Simulation summary

| crystal | symmetry | case | method | remark | result | measured |
|---|---|---|---|---|---|---|
| monoclinic N$_{2}$TaZr | C2/m | (010) slab, 7.6 Å thick layer | r2SCAN | - | E$_{vac}$ − E$_{F}$ 3.9 eV | - |
| Na2LiAlH6 | Fm-3m | - | LDA (VWN) | - | computed widest band gap in the vicinity of the Fermi level 2.334 eV; computed gap between the highest occupied and lowest unoccupied levels 2.334 eV | - |
| AlBMo MAB phase | - | (001) slab, 6.2 Å thick layer | PBEsol | - | density of states N(E) averaged over approximately E$_{F}$ ± 0.2 eV 0.677 states/eV per atom | - |
| rhombohedral manganese(II) oxide (MnO) | R$\bar{3}$m | - | vdW-DF | - | largest local magnetic moment (spin contribution) 4.359 μB | ordered moment = 4.7 μB (NaCl type, rhombohedrally distorted, for Mn) |
| rhombohedral Bi$_{2}$SeTe$_{2}$ | R$\bar{3}$m | nanosheet, 2 layers thick | LDA | - | CBM depth below vacuum 4.8 eV | - |
| orthorhombic GeMgO$_{4}$Zn | I2$_{1}$2$_{1}$2$_{1}$ | neutral Ge vacancy defect, 28-atom simulation cell, with respect to the elemental phases | PBEsol | doubtful: it includes the strain energy of another functional's geometry | defect formation energy 11.7 eV | - |
| CsCl-type MnZn | - | - | PBE | - | density of states N(E) averaged over approximately E$_{F}$ ± 0.4 eV 0.606 states/eV per atom; largest local magnetic moment (spin contribution) 3.319 μB | Mn0.50Zn0.50 (alloy, β1, CsCl type, Pm-3m): ordered moment = 3.4 μB (for Mn, canted, total Mn moment, neutron diffraction) |
| InGaS2 | R3m | Zn substituting for Ga, 1 in 7 | PBE+D3(BJ) | - | computed widest band gap in the vicinity of the Fermi level 0.781 eV; computed gap between the highest occupied and lowest unoccupied levels 0.000 eV | - |
| hexagonal-diamond germanium | - | (0001) slab, d$_{slab}$ = 13.2 Å, hydrogen termination | WC | - | CBM depth below vacuum 4.0 eV | - |
| M'-yttrium tantalate | P2/c | (010) slab, 10.8 Å thick layer | PBEsol | - | mean NN distance 1.959 angstrom; z$_{max}$ − z$_{min}$ of the slab's atomic positions 9.990 angstrom; shortest nearest-neighbor distance 1.845 angstrom | - |
| tetragonal CNNbTa | I$\bar{4}$m2 | - | rev-vdW-DF2 | - | density of states N(E) averaged over approximately E$_{F}$ ± 0.4 eV 0.402 states/eV per atom | - |
| hexagonal C$_{2}$GeTa | P6$_{3}$mc | (10$\bar{1}$0) slab, 8.4 Å thick layer | PBE | doubtful: it includes the strain energy of another functional's geometry | γ$_{surf}$ 1.5 J/m2 | - |
| CdI2-type hafnium diselenide | - | nanosheet, 5 layers thick | LDA | - | ionisation energy 5.7 eV | - |
| indium antimonide (InSb) | - | (100)-cut slab, t ≈ 8 Å, outermost Sb atoms replaced with Bi | PBE | - | E$_{vac}$ − E$_{F}$ 4.3 eV | - |
| trigonal Al$_{3}$InN$_{6}$Sc$_{2}$ | P31m | - | LDA | doubtful: it includes the strain energy of another functional's geometry | ΔH$_{f}$ -1.5 eV atom⁻¹ | - |
| hexagonal Ni$_{17}$Th$_{2}$ | P6$_{3}$/mmc | neutral Ni-on-Th antisite (18-fold site), 38-atom simulation cell | r2SCAN | - | density of states N(E) averaged over approximately E$_{F}$ ± 0.4 eV 1.097 states/eV per atom; near-E$_{F}$ spin polarization -67.24 %; total magnetic moment per cell 18.75 μB; largest local magnetic moment (spin contribution) 1.049 μB | - |
| trigonal CIn$_{2}$O | P3m1 | - | HSE06 | - | computed bandgap 0.0 eV | - |
| tetragonal CoMn$_{2}$Ni | P4/mmm | (110) slab, 4.0 Å thick layer | PBEsol | - | γ$_{surf}$ 2.4 J/m2 | - |
| orthorhombic Ge$_{2}$HfSi$_{2}$Ti | F222 | - | LDA | - | density of states N(E) averaged over approximately E$_{F}$ ± 0.4 eV 0.357 states/eV per atom | - |
| tetragonal CaF$_{4}$Mg | P4/mmm | - | r2SCAN | - | density 3.328 g cm⁻³; mean NN distance 2.212 angstrom; average bond length from Ca to its 8 closest atoms 2.307 angstrom; average bond length from Mg to its 8 closest atoms 2.193 angstrom | - |
| hexagonal CN$_{2}$TiW$_{2}$ | P$\bar{6}$m2 | neutral W-on-Ti antisite, 24-atom simulation cell | r2SCAN | - | density of states N(E) averaged over approximately E$_{F}$ ± 0.4 eV 0.134 states/eV per atom | - |
| Ca2N | R-3m | - | PBE | - | volume 24 Å3/atom | volume = 24.02 Å³/atom (298 K, diffraction) |
| monoclinic Al$_{3}$InP$_{4}$ | Cm | - | GFN1-xTB (tight binding) | - | volume 23 Å3/atom | - |
| Cd2HgF6 | Immm | (100) surface, 5.8 Å film | PBE+D3 | - | CBM depth below vacuum 4.4 eV | - |